Calculated properties

Task: estimate the PET-OMat-S (machine-learned potential) result for Cu3TaSe2S2 [No. 35].
Answer: volume 22 Å³/atom

Task: estimate the PBE+D3(BJ) result for InGaO2 [No. 156].
Answer: volume 16 Å³/atom

Q: What does SevenNet-0 (machine-learned potential) give for Li2TaNbO6 [No. 5]?
A: The volume is 12 Å³/atom.

Q: What does PET-MAD-S 1.6+D3(BJ) (machine-learned potential) give for KF [Fm-3m]?
A: The volume is 18 Å³/atom.
Measurements on it find a volume of 19.11 Å³/atom (diffraction).

Q: What does GGA-PBE give for Ge2BiSbTe5 [No. 8]?
A: The volume is 33 Å³/atom.

Task: estimate the GGA-PBE result for Al4SbAs3 [No. 215].
Answer: volume 25 Å³/atom

Task: estimate the GGA-PBEsol result for Al5InAs6 [No. 8].
Answer: volume 24 Å³/atom

Q: What does LDA give for ScInF6 [No. 148] (remark: doubtful: it relaxed to a cell whose proportions differ from the given one's by over 8%)?
A: The volume is 14 Å³/atom.

Q: What does r2SCAN+D3(BJ)-ATM+SOC give for TaNb2N3 [No. 155]?
A: The volume is 11 Å³/atom.

Task: estimate the GGA-PBEsol result for BaPbTi2O6 [No. 99].
Answer: volume 12 Å³/atom

Q: What does PET-OMat-S+D3(BJ) (machine-learned potential) give for Hf2ZrS6 [No. 148]?
A: The volume is 22 Å³/atom.

Q: What does SevenNet-l3i5 (machine-learned potential) give for Ga2GeSiO7 [No. 8]?
A: The volume is 11 Å³/atom.

Task: estimate the SevenNet-l3i5 (machine-learned potential) result for alpha-cristobalite SiO2 [P41212].
Answer: volume 15 Å³/atom
Experiment gives it a volume of 14.35 Å³/atom (diffraction).

Q: What does SevenNet-0 (machine-learned potential) give for SrCaMg2O8 [No. 2]?
A: The volume is 12 Å³/atom.

Task: estimate the MACE-MPA-0+D3(BJ) (machine-learned potential) result for In5As3Sb2 [No. 160].
Answer: volume 31 Å³/atom

Task: estimate the rev-vdW-DF2 result for Sc2Ge2S5 [No. 164].
Answer: volume 21 Å³/atom

Task: estimate the GGA-PBEsol result for Ga2Te2Se [No. 9].
Answer: volume 29 Å³/atom

Task: estimate the PET-OMat-S (machine-learned potential) result for O3-NaScO2 [No. 166].
Answer: volume 12 Å³/atom
In the lab, it shows a volume of 11.77 Å³/atom (diffraction).

Task: estimate the LDA result for InSbSe3 [R3m].
Answer: volume 25 Å³/atom

Task: estimate the GGA-PBEsol result for CsCl-type CoSi.
Answer: volume 10 Å³/atom

Task: estimate the vdW-DF-cx result for AlNbN2Br2 [No. 6].
Answer: volume 17 Å³/atom

Task: estimate the GGA-PBE result for SiGeC2O8 [P1].
Answer: volume 13 Å³/atom

Q: What does PET-OMat-S (machine-learned potential) give for YbSi [No. 63]?
A: The volume is 21 Å³/atom.

Q: What does LDA give for SnAs [I4/mmm]?
A: The volume is 23 Å³/atom.

Q: What does GGA-PBEsol give for TaVN2 [No. 150]?
A: The volume is 10 Å³/atom.

Q: What does SevenNet-0 (machine-learned potential) give for SrBi3 [Pm-3m]?
A: The volume is 33 Å³/atom.

Task: estimate the GGA-PBEsol result for cubic Ag3PO4.
Answer: volume 13 Å³/atom
Measurements on it find a volume of 13.68 Å³/atom (diffraction).

Task: estimate the LDA result for Al2GaPSb2 [No. 119].
Answer: volume 25 Å³/atom

Task: estimate the GGA-PBEsol result for Cd5S4Se [R3m].
Answer: volume 25 Å³/atom

Task: estimate the GGA-PBEsol result for L11 PtAg [R-3m].
Answer: volume 16 Å³/atom

Task: estimate the EAM (force field) result for FeCo5 [No. 10].
Answer: volume 11 Å³/atom

Q: What does GGA-PBEsol give for HfPtSi [Pnma]?
A: The volume is 16 Å³/atom.
When HfPtSi (Pnma) is measured, the volume is 15.91 Å³/atom (diffraction).